Simulation summary

crystal; symmetry; case; method; remark; result; observed
InGa2B2P5; I-4m2; -; MACE-MPA-0 (machine-learned potential); -; V/N 17.6 Å³/atom; -
ordered MoS1.5Se0.5; Pmn2_1; arsenic substitutional on sulfur (As_S) (site 3 of 3), 1 in 12; PBE+D3(BJ); -; "a 3.198 angstrom; unit-cell parameter b 12.09 angstrom; length of lattice vector c 5.532 angstrom; average distance from the impurity site to the 3 nearest atoms 2.534 angstrom; volume change per atom -0.593 %"; -
Si2GeN4; P21/m; -; DFT-PBEsol; -; computed lowest direct band-gap energy E_dir 3.771 eV; -
lithium niobate-type zinc metagermanate; -; -; DFT-PBEsol; -; V/N 9.6 Å³/atom; -
TaSnS4; P2/m; -; DFT (LDA); -; DOS within ~0.2 eV of EF 0.407 states/eV per atom; -
MoSSe; Cm; 2D sheet, 3 layers; PET-OMat-S+D3(BJ) (machine-learned potential); -; cleaving energy 0.54 J m⁻²; -
tetragonal Ba122; I4/mmm; (101) facet, 3.8 Å film; r2SCAN+rVV10; doubtful; WF 4.35 eV; BaFe2As2 (122-type iron arsenide, I4/mmm): work function = 1.8 eV ((001) face, photoemission spectroscopy)
SrGaSiH; P3m1; (11-20) facet, 8.4 Å film; DFT (r2SCAN); -; surface energy 0.90 J m⁻²; -
Cd3Zn3TeS2Se3; P31m; -; DFT-PBE; -; "a 7.260 angstrom; length of lattice vector c 6.906 angstrom; density 5.068 g/cc; mean nearest-neighbor separation 2.491 angstrom; minimum interatomic distance 2.364 angstrom"; -
L12 CoPd3; -; neutral cobalt vacancy defect (v_Co), 32-atom cell; DFT-PBE; -; "average displacement of first-nearest-neighbor atoms away from the defect site 0.002 angstrom; max. displacement of host atoms 0.004 angstrom"; -
LaZnSbO; P4/nmm; (100) facet, 6.3 Å film; optB88-vdW; -; EA 2.54 eV; -
yttrium tantalate (YTaO4); I-4m2; (100) facet, 6.0 Å film; DFT-PBE; -; surface energy 0.84 J m⁻²; -
In4P3N; P-43m; -; DFT (r2SCAN); -; V/N 22.9 Å³/atom; -
ordered Al0.75Ga0.25Te; -; 2D sheet; DFT (r2SCAN); -; mixing enthalpy ΔH_mix with respect to AlTe and GaTe in the same 2D structure -9.056 meV per atom; -
Ba2HF3; R3m; -; DFT-PBEsol; -; "a 4.368 angstrom; length of lattice vector c 21.38 angstrom; density 4.691 g/cc; mean nearest-neighbor separation 2.670 angstrom; minimum interatomic distance 2.667 angstrom"; -
alpha-cristobalite GeO2; P41212; -; DFT-PBEsol; doubtful; V/N 14.9 Å³/atom; GeO2 (P42/mnm): volume = 9.20 Å³/atom (diffraction)
ordered CdTe0.75Se0.25; P6_3mc; -; DFT-PBE; -; V/N 34.6 Å³/atom; -
ordered CdSe0.5Te0.5; P3m1; (11-20) facet, 6.8 Å film; HSEsol; -; computed lowest direct band-gap energy E_dir 2.411 eV; -
HfZr2CN2; I4mm; tungsten substitutional on hafnium (W_Hf), 1 in 5; DFT-PBE; -; "a 3.249 angstrom; length of lattice vector c 13.85 angstrom; average distance from the impurity site to the 6 nearest atoms 2.297 angstrom; volume change per atom -0.904 %"; -
W2MoC3; P-6m2; -; DFT (r2SCAN); -; "a 2.916 angstrom; length of lattice vector c 8.502 angstrom"; -
Co; Fm-3m; (111) surface, 10.0 Å film; DFT-PBE; -; "DOS within ~0.2 eV of EF 1.146 states/eV per atom; spin polarisation of the electronic states near the Fermi level -74.23 %; largest atomic spin magnetic moment 1.698 μ_B"; -
PdNiGe; Pmn2_1; -; PET-OMat-S (machine-learned potential); without LO-TO splitting; highest optical phonon frequency at Γ 262 cm-1; -
Cs2IrCl6; Fm-3m; (111) surface, 11.7 Å film; DFT-PBE; -; "DOS within ~0.2 eV of EF 0.768 states/eV per atom; spin polarisation of the electronic states near the Fermi level -87.04 %; largest atomic spin magnetic moment 0.559 μ_B"; -
PtSeS; P3m1; antimony substitutional on sulfur (Sb_S) (site 2 of 3), 16.7% Sb; DFT (LDA); -; DOS within ~0.4 eV of EF 0.244 states/eV per atom; -
ordered In0.25Ga0.25Al0.5N; I-4; (100) facet, 9.1 Å film; r2SCAN+D3(BJ)-ATM; -; EA 4.33 eV; -
3R-molybdenum disulfide; R3m; 2D sheet, 2 layers; r2SCAN+rVV10; doubtful; valence band maximum below the vacuum level 5.54 eV; MoS2 (2H monolayer, P63/mmc): ionisation energy = 6.02 eV (monolayer, UPS)
ordered K0.5Na0.5TaO3; P4/mmm; niobium substitutional on tantalum (Nb_Ta), 1 in 6; PET-OMAD-S+D3(BJ) (machine-learned potential); -; ΔE_sub 0.83 eV; -
B1 zinc oxide; -; neutral oxygen interstitial (O_i), 32-atom cell; DFT-PBE; -; "computed maximum gap around the Fermi energy 0.877 eV; computed energy gap between occupied and unoccupied states 0.877 eV"; undoped ZnO (phase not stated): band gap = 3.4 eV (bulk, experimental value)
Ga3Al3N5As; Cm; -; DFT-PBEsol; -; DOS within ~0.4 eV of EF 0.049 states/eV per atom; -
alpha-titanium; P6_3/mmc; (0001) facet, 4.6 Å film; DFT (LDA); -; WF 4.42 eV; work function = 4.45 eV (hcp, (0001) face)
In2Al5; C2/m; -; PET-OMat-S (machine-learned potential); -; lowest optical phonon frequency at Γ (imaginary shown as negative) 14.61 cm-1; -
PdZrWS6; Cm; sheet, 1 layer; PBE+D3(BJ); -; heat of formation -0.75 eV/atom; -